Simulation summary

Q: What does PBEsol give for Ta2NbMoCo8 (P3m1) (+0.8% uniaxial strain along [0001])?
A: The theoretical bandgap energy is 0.00 eV.

Task: estimate the PBEsol result for LuYAl₂O₆ (P4/mmm, #123) (on the lattice of LaYAl2O6).
Answer: theoretical bandgap energy 2.86 eV

Task: estimate the PET-OMat-S (machine-learned potential) result for TaTi₂Al₆ (C222, #21).
Answer: ΔHf -0.14 eV/atom

Task: estimate the r²SCAN+D3(BJ) result for TaWS₂Te₂ (Cm, #8) (+3% uniaxial strain along [010], other dimensions held).
Answer: average distance from each atom to its closest neighbor 2.537 Å, distance from tungsten to the closest atom in its first coordination shell 2.421 Å and maximum first-shell W–neighbour separation r_max 2.747 Å

In the lab, HfO2 (P21/c) at ambient pressure shows a volume of 11.53 Å³/atom (diffraction).
Q: What does MACE-MPA-0+D3(BJ) (machine-learned potential) give for HfO2 (P42/nmc) (at 10 GPa)?
A: The cell volume per atom is 10.5 Å³ per atom.

Q: What does r²SCAN+rVV10 give for Hf₃Mo₃C₄Si₂ (P3̄m1, #164)?
A: The average DOS within approximately ±0.4 eV of the Fermi level is 0.436 states/eV per atom.

Q: What does rev-vdW-DF2 give for hexagonal nickel(II) selenide (P6₃/mmc, #194)?
A: The average DOS within approximately ±0.2 eV of the Fermi level is 0.644 states/eV per atom, the mean Fermi velocity ⟨vF⟩ is 4.101 10⁵ m/s and the ΔE relative to R3m is 40.44 meV/atom.

Task: estimate the PBEsol result for Cu₂InGaS₄ (I4̄, #82).
Answer: theoretical density 4.679 g/cm^3, average distance from each atom to its closest neighbor 2.304 Å, unit-cell edge length a 5.379 Å, lattice parameter c 10.79 Å and average nearest-neighbor distance at the 4-coordinate In site 2.475 Å

Q: What does revPBE give for IrCo₂Ni (Pmm2, #25)?
A: The average DOS within approximately ±0.2 eV of the Fermi level is 1.023 states/eV per atom, the mean Fermi velocity ⟨vF⟩ is 2.742 10⁵ m/s, the degree of spin polarisation around EF is -35.66 % and the largest on-site spin moment is 1.941 μB.

Q: What does PBEsol give for ordered Ge₀.₁₂₅Si₀.₈₇₅ (R3m, #160) (+0.8% biaxial strain in the (0001) plane)?
A: The cell volume per atom is 20.6 Å³ per atom.

Q: What does rigid-ion Morse (force field) give for ZrSi3O8 (P3) (at 1.5 GPa)?
A: The cell volume per atom is 18.5 Å³ per atom.

Q: What does PET-OMAD-S (machine-learned potential) give for TaW₃N₄ (Amm2, #38)?
A: The K0 is 352 GPa.

Q: What does PBE give for ordered Ta₀.₅Nb₀.₅N (P6̄m2, #187) (-2% uniaxial strain along [0001])?
A: The average transverse strain is 0.356 %.

When Si0.5Ge0.5 (alloy, amorphous) is measured, the optical gap is 1.45 eV (film, hydrogenated a-Si,Ge:H, about 50 at.% Ge, glow discharge, Tauc plot).
Task: estimate the PBE0 result for ordered Si₀.₅Ge₀.₅ (R3m, #160) (+0.8% biaxial strain in the (0001) plane).
Answer: theoretical bandgap energy 1.65 eV

Task: estimate the PBEsol result for zirconium(IV) nitride (I4̄3d, #220).
Answer: cell volume per atom 15.6 Å³ per atom

Experiment gives NbAs (tetragonal, I41md) a density of 7.93 g/cm³.
Q: What does PBEsol give for niobium arsenide (Fm3̄m, #225)?
A: The theoretical density is 7.877 g/cm^3, the average distance from each atom to its closest neighbor is 2.606 Å, the unit-cell edge length a is 5.211 Å and the average nearest-neighbor distance at the 6-coordinate As site is 2.606 Å.

Task: estimate the PBEsol result for CdSiN₂ (R3m, #160) (remark: without LO-TO splitting).
Answer: ω_max(Γ) 1063 cm^-1

Q: What does PBEsol give for D019 trititanium aluminide (-2.25% biaxial strain in the (0001) plane)?
A: The ε⊥ (normal to the (0001) plane) is 1.237 %.

In the lab, PbS (Fm-3m) at ambient pressure shows an electron mass of 0.1 m_e.
Q: What does GLLB-SC give for rock-salt lead(II) sulfide (at 3 GPa)?
A: The effective mass of electrons is 0.18 m0.

In experiments on TiO2 (phase not stated), the band gap is 3.0 eV (bulk).
Q: What does r²SCAN give for cotunnite-type TiO2 (Pnma)?
A: The theoretical bandgap energy is 2.25 eV.

Task: estimate the PET-MAD-S 1.6 (machine-learned potential) result for RbAgI₂ (P3̄m1, #164) (remark: without LO-TO splitting).
Answer: ω_max(Γ) 100 cm^-1

Q: What does r²SCAN give for Ge₄SnSiN₈ (R3m, #160) (+1% biaxial strain in the (0001) plane, other dimensions held)?
A: The mh* (harmonic average over directions) is 0.748 m0, the strain-induced change in total energy is 3.966 meV/atom and the average of the two in-plane principal stresses (tension taken as positive) is 6.106 GPa.

Task: estimate the HSE06@PBE result for Ge3N4 (P31c).
Answer: theoretical bandgap energy 3.69 eV

When Cu (Fm-3m) is measured, the C44 is 75 GPa (from elastic measurements), the Poisson's ratio is 0.35 (annealed), the longitudinal speed of sound is 4759 m/s (annealed), the transverse speed of sound is 2320 m/s (A1 (fcc)) and the Debye temperature is 320 K (calorimetric).
Q: What does PBE give for fcc copper?
A: The single-crystal elastic constant C44 is 79.20 GPa, the Poisson's ratio from the Hill-averaged bulk and shear moduli is 0.338, the polycrystalline P-wave velocity is 4.871 km/s, the polycrystalline transverse sound velocity is 2.410 km/s and the Debye characteristic temperature from elastic data is 352.2 K.